Computed values

crystal; space group; case; method; remark; magnetization M [μB per atom]; observed
PbCo2ZrO6; P4/mmm; -; PBE; doubtful; 0.05; -
sarcopside-type Ni3P2O8; P21/c; +3% uniaxial strain along [010]; LDA+U; -; 0.46; -
MnCoNiGe; F-43m; -; PBEsol; -; 1.14; MnCoNiGe (alloy, Fm-3m): saturation moment per atom = 1.025 μB (5 K, magnetisation isotherm to 50 kOe)
RePtNiGa; F-43m; lattice fixed to that of MnPtNiGa; PBE; -; 0.00; -
alpha-cobalt metal; -; -; PBEsol; -; 1.55; saturation moment per atom = 1.7 μB (bulk)
Mn3Fe3Ga2; C2/m; biaxially strained by +0.8% in the (010) plane; optB86b-vdW; -; 1.24; -
Fe2PtNi; P4/mmm; -; PBE; -; 1.61; -
TaVCN; P4/mmm; -; PBEsol; -; 0.10; -
CrFeO3; R3c; +1% biaxial strain in the (0001) plane; PBE; -; 0.00; -
CrPSe4; -; nanosheet, isotropic in-plane strain of +6%; PBE; -; 0.50; -
AgDyO2; I41/amd; -; PBE; -; 1.25; -
Co2FeIn; P4/mmm; -; PBE; -; 1.30; -
NaAg4CrO4; Pmmn; -; PBE+U; -; 0.29; -
MnCo3; P4/mmm; biaxially strained by -2% in the (001) plane; PBEsol; -; 2.04; unstrained Co0.75Mn0.25 (alloy, Fm-3m): saturation moment per atom = 0.5 μB (magnetisation)
Hf3Co3Ge2Si; P-62m; -; PW91; doubtful; 0.06; -
ReHfTe4; P3m1; -; r2SCAN+rVV10; -; 0.30; -
NdS (neodymium monosulfide); Fm-3m; -2.4% uniaxial deformation along [001]; SCAN; -; 1.79; -
Pb3VO4F; I4/mcm; -; PBE+U; -; 0.00; -
V3CrO8; Cmmm; biaxially strained by +1.5% in the (001) plane, cell otherwise fixed; HSE06; -; 0.42; -
VCr4SiC; Cmc21; -; PBE; -; 0.00; -
cubic LaCoO3; Pm-3m; at 10 GPa; HSEsol; doubtful; 0.00; LaCoO3 (phase not stated): saturation moment per atom = 0.14 μB (film, 10 K, epitaxially strained on LSAT(111))
TbAs (terbium monoarsenide); I4/mmm; -; PBE; -; 0.00; -
HfCo2P12; C2/c; -; PBE; -; 0.00; -
Hf2ZrVO8; Cmmm; biaxially strained by -2.4% in the (001) plane; vdW-DF; -; 0.08; -